DFT results

- BaHf2O6Pb [#38]: DFT-PBEsol cell volume per atom 14.2 Å3/atom
- CuIn2 [#38], pressurized to 1.5 GPa: DFT-PBE cell volume per atom 22.3 Å3/atom
- Al2AsP [#160], pressurized to 1.5 GPa: DFT (r2SCAN) cell volume per atom 21.4 Å3/atom
- As3Ga2In [#119]: DFT-PBE cell volume per atom 25.7 Å3/atom
- hexagonal zinc(II) selenide: DFT-PBE cell volume per atom 23.6 Å3/atom; vs measured: volume 22.39 Å³/atom (diffraction)
- Pb2SeTe [#187], pressurized to 8 GPa: MACE-MPA-0 (machine-learned potential) cell volume per atom 33.9 Å3/atom
- scandium diiodide [#225]: DFT-PBE cell volume per atom 33.5 Å3/atom
- Cu2InO4Sc [#164]: DFT-PBEsol cell volume per atom 13.1 Å3/atom
- CaO6SrTa2 [#121], (110) biaxial strain, ε = -1.5%: MACE-MPA-0 (machine-learned potential) cell volume per atom 12.7 Å3/atom
- pyrophanite (manganese(II) titanate) [#148]: PET-OMat-S (machine-learned potential) cell volume per atom 11.3 Å3/atom; vs measured: volume 10.89 Å³/atom (diffraction)
- Pb4SSe2Te [#47]: PET-OMat-S (machine-learned potential) cell volume per atom 30.6 Å3/atom
- Pb2ZrSnO6 [P4/mmm], at 2.5 GPa: MACE-MPA-0 (machine-learned potential) cell volume per atom 14.2 Å3/atom
- Li5NCl2 [R-3m], -1.5% uniaxial strain along [1-100]: optB88-vdW cell volume per atom 13.8 Å3/atom
- SiGe [P-3m1], +3% biaxial strain in the (0001) plane: GFN1-xTB (tight binding) cell volume per atom 24.2 Å3/atom
- Cu3Au-type PbPt3: DFT-PBE cell volume per atom 17.9 Å3/atom; vs measured: volume 16.71 Å³/atom (diffraction)
- CdHgSSe [#25]: Stillinger-Weber (force field) cell volume per atom 26.4 Å3/atom
- MgZnO2 [P3m1], +1% biaxial strain in the (11-20) plane: rigid-ion Morse (force field) cell volume per atom 11.9 Å3/atom
- CGePb2 [#156]: SevenNet-l3i5 (machine-learned potential) cell volume per atom 26.1 Å3/atom
- TaNbP2 [P-6m2], at 8 GPa: PBE+rVV10L cell volume per atom 15.3 Å3/atom
- CaO6Ru2Zr [#155], pressurized to 5 GPa: DFT (LDA) (remark: doubtful) cell volume per atom 10.3 Å3/atom
- L10 AgAu, uniaxially strained by +1% along [100]: PET-OMat-S (machine-learned potential) cell volume per atom 17.8 Å3/atom
- hexagonal germanium oxide, (10-10) biaxial strain, ε = -2%: rigid-ion Morse (force field) cell volume per atom 16.0 Å3/atom; vs measured: unstrained GeO2 (P3121): volume 13.54 Å³/atom (298 K, diffraction)
- Ga3Al3As5Sb [P3m1]: optB88-vdW cell volume per atom 24.7 Å3/atom
- CN3Zr4 [#47], pressurized to 3 GPa: DFT (r2SCAN) cell volume per atom 12.2 Å3/atom
- Co3GeIrSi3 [#146], uniaxially strained by +2% along [11-20]: DFT-PBEsol cell volume per atom 11.7 Å3/atom
- Janus SSeSn [#156]: PBE+D3(BJ) (remark: doubtful) cell volume per atom 24.0 Å3/atom
- TaNbMo2As4 [Pm], -1.2% biaxial strain in the (001) plane: PET-OMat-S (machine-learned potential) cell volume per atom 17.1 Å3/atom
- L12 Fe3Pd [Pm-3m]: DFT-PBE cell volume per atom 13.0 Å3/atom; vs measured: volume 13.91 Å³/atom (diffraction)
- Ba2O6SrW [#148]: DFT (r2SCAN) cell volume per atom 15.9 Å3/atom
- double perovskite BYNO, (111) biaxial strain, ε = +0.5%: RPBE cell volume per atom 16.0 Å3/atom; vs measured: unstrained Ba2YNbO6 (Fm-3m): volume 14.99 Å³/atom (diffraction)
- AlAs6B5 [#38]: PBE+D3(BJ) cell volume per atom 18.5 Å3/atom
- beta-zinc metaphosphate, uniaxially strained by +1% along [010]: DFT-PBEsol cell volume per atom 13.5 Å3/atom; vs measured: unstrained ZnP2O6 (Cc): volume 13.17 Å³/atom (293 K, diffraction)